Computed values

Compound	Space group	Case	Functional	Volume [Å³ per atom]	experimental value
InGd$_{3}$O$_{6}$	R$\bar{3}$	-	r2SCAN+rVV10	14.9	-
NbSnS$_{2}$	P6$_{3}$/mmc	-	r2SCAN+rVV10	20.8	volume = 20.78 Å³/atom (diffraction)
SrPd2Si2	I4/mmm	-	DFT-r2SCAN	18.5	-
BiTmTe$_{3}$	R$\bar{3}$m	-	r2SCAN+U+rVV10	34.3	-
Pd5HgAs	P4/mmm	-	DFT-r2SCAN	16.3	-
Cd$_{8}$Cu$_{16}$Si$_{8}$TeSe$_{24}$S$_{7}$	Cm	-	r2SCANh	21.8	-
In$_{3}$Rh$_{7}$	P2$_{1}$/m	-	DFT-r2SCAN	15.5	-
DyKSe$_{2}$	R$\bar{3}$m	-	r2SCAN+rVV10	28.4	-
NbTaTe$_{4}$	P1	-	r2SCAN+rVV10	26.6	-
AlSbO$_{4}$	Cmmm	-	DFT-HSE06	10.2	-
Hf35Ag	P-6m2	no spin	DFT-r2SCAN	22.2	-
HgZr$_{2}$N	P6$_{3}$/mmc	-	DFT-r2SCAN	17.3	-